DFT results

Within HSE06@PBE, In3AlP2As2 [Pmm2] ((001)-plane biaxial strain: -3%) is found to have a calculated band gap of 1.06 eV.
Ga4PAs2Sb [Pm] was studied in WC, where its calculated band gap equals 0.00 eV.
octalithium stannate [R-3] (+2% (10-10) biaxial strain, out-of-plane dimension fixed) was studied in DFT (PBEsol), where its calculated band gap equals 3.71 eV.
chalcopyrite copper gallium diselenide (uniaxially strained by -1% along [110]) was studied in HSEsol, where its calculated band gap equals 1.29 eV. Measurements on unstrained CuGaSe2 (chalcopyrite, I-42d) find a band gap of 1.68 eV (300 K).
copper thiochromite [Fd-3m] (at 1.5 GPa) was studied in AM05, where its calculated band gap equals 0.00 eV. Measurements on CuCr2S4 (spinel, Fd-3m) at ambient pressure find a band gap of 0 eV (metallic, no gap).
Sc2B3As5 [Fmm2] (at 0.5 GPa) was studied in DFT-LDA, where its calculated band gap equals 0.00 eV.
SmLaRh2Pt2 [Imm2] (+3% (001) biaxial strain, out-of-plane dimension fixed) was studied in DFT (PBEsol), where its calculated band gap equals 0.00 eV.
Within GLLB-SC, Hf3ZrS8 [C2/m] (+3% uniaxial strain along [001]) is found to have a calculated band gap of 1.71 eV.
Within DFT (PBE), CdZn3O4 [P3m1] is found to have a calculated band gap of 0.18 eV. In experiments on CdZn3O4 (alloy, P63mc), the band gap is 2.46 eV (film, near-band-edge luminescence).
Within HSE06@PBE, SnSiO4 [C2] (+3% biaxial strain in the (010) plane) is found to have a calculated band gap of 4.94 eV.
zinc-blende CdTe [F-43m] (+1.2% uniaxial strain along [111]) was studied in PW91, where its calculated band gap equals 0.61 eV. In experiments on unstrained CdTe (F-43m), the band gap is 1.5 eV (bulk).
NiFe [Fmmm] (uniaxially strained by +1% along [100]) was studied in DFT (PBEsol), where its calculated band gap equals 0.00 eV.
Within HSE06@PBE, Na2PbO2 [C2/c] is found to have a calculated band gap of 2.76 eV.
Within WC, LaLuAl2O6 [R32] is found to have a calculated band gap of 4.86 eV.
manganese diboride [P6/mmm] (+1.6% (0001) biaxial strain, out-of-plane dimension fixed) was studied in DFT (r2SCAN), where its calculated band gap equals 0.00 eV. In the lab, unstrained MnB2 (P6/mmm) shows a band gap of 0 eV (a metal, no gap).
Within DFT (PBEsol), Sc3Al5N8 [Cm] (in the unit cell of Ga3Al5N8) is found to have a calculated band gap of 3.16 eV.
Pd2GeSi [P21/m] (uniaxial ε_[010] = +2.25%, ε⊥ = 0) was studied in DFT (PBE), where its calculated band gap equals 0.00 eV.
Within DFT (PBE), FeCo7 [Fmmm] ((010)-plane biaxial strain: -1%) is found to have a calculated band gap of 0.00 eV.
Within GW (G0W0 from PBE), 6H-silicon carbide (P63mc starting geometry (form 2)) is found to have a calculated band gap of 2.87 eV. When SiC (P63mc) is measured, the band gap is 2.9 eV (6H, 298 K).
elpasolite Rb2KInF6 was studied in HSEsol, where its calculated band gap equals 7.40 eV.
Within DFT (r2SCAN), Cd2Ge2SSeTe2 [Pmm2] is found to have a calculated band gap of 0.00 eV.
MnCoPt4Al2 [R-3m] (at 5 GPa) was studied in DFT (PBEsol), where its calculated band gap equals 0.00 eV.
cubic perovskite KMnF3 [Pm-3m] was studied in DFT (PBEsol), where its calculated band gap equals 2.26 eV.
rock-salt strontium sulfide (at 3 GPa) was studied in GW (G0W0 from PBE), where its calculated band gap equals 3.94 eV. Measurements on SrS (face-centred cubic, Fm-3m) at ambient pressure find a band gap of 4.3 eV.
Mn3RhN [Pm-3m] was studied in PBE+rVV10L, where its calculated band gap equals 0.00 eV.
Within PW91, spinel GeFe2O4 ((110)-plane biaxial strain: +2.4%) is found to have a calculated band gap of 0.00 eV. In experiments on unstrained GeFe2O4 (spinel, Fd-3m), the optical gap is 2.3 eV (single crystal, approximate, optical absorption edge).
Within GW (G0W0 from PBE), GeSiO4 [Cmmm] ((001)-plane biaxial strain: +3%) is found to have a calculated band gap of 5.10 eV.
Within DFT (PBEsol), CuScOS [R3m] is found to have a calculated band gap of 0.28 eV.
Within DFT (PBE), Nd2Ir2O7 [Fd-3m] (+4.5% biaxial strain in the (001) plane) is found to have a calculated band gap of 0.00 eV. As measured, unstrained Nd2Ir2O7 (pyrochlore, Fd-3m) has a band gap of 0.04 eV (5 K, optical conductivity).
Within r2SCAN+D3(BJ), TaW2MoS8 [P3m1] (uniaxially strained by +1.5% along [1-100]) is found to have a calculated band gap of 0.00 eV.
Within PBE+D3(BJ), GaAl3O6 [R-3] is found to have a calculated band gap of 4.52 eV. In experiments on GaAl3O6 (alloy, R-3c), the band gap is 7.88 eV (film, XPS energy-loss onset).
RbAu3O2 [P-3m1] was studied in GW (G0W0 from LDA) (remark: doubtful: the step to a band edge, which was taken from another method's bands, may not hold here), where its calculated band gap equals 3.10 eV.